Within r²SCAN+rVV10, monoclinic TaS3 in P21/m is found to have a bulk modulus B0 of 48 GPa. Within r²SCAN, distorted infinite-layer FeCaO₂ is found to have a volume of 12.5 Å^3/atom. When FeCaO2 (P4/mmm) is measured, the volume is 12.69 Å³/atom (diffraction).